Calculated properties

Q: What does HSEsol give for SrCu₂GeSe₄ [Ama2]?
A: The volume is 23 Å³/atom.

Task: estimate the r2SCAN result for MgIn2N2 [P63/mmc].
Answer: volume 15 Å³/atom

Q: What does HSE06+D3 give for RbAlO2 [Fd-3m]?
A: The volume is 16 Å³/atom.
Experiment gives it a volume of 15.47 Å³/atom (diffraction).

Q: What does r2SCAN give for SrIr₂P₂ [P3₂21]?
A: The volume is 19 Å³/atom.

Task: estimate the r2SCAN+rVV10 result for rock-salt europium telluride [Fm3̄m].
Answer: volume 34 Å³/atom
As measured, it has a volume of 35.68 Å³/atom (diffraction).

Task: estimate the r2SCAN result for Sc5Pb3 [P63/mcm].
Answer: volume 24 Å³/atom
In the lab, it shows a volume of 23.90 Å³/atom (diffraction).

Q: What does r2SCAN+rVV10 give for BaCaTe4 [I422]?
A: The volume is 35 Å³/atom.

Task: estimate the HSE06 result for Li₅TiP₃ [C2/c].
Answer: volume 16 Å³/atom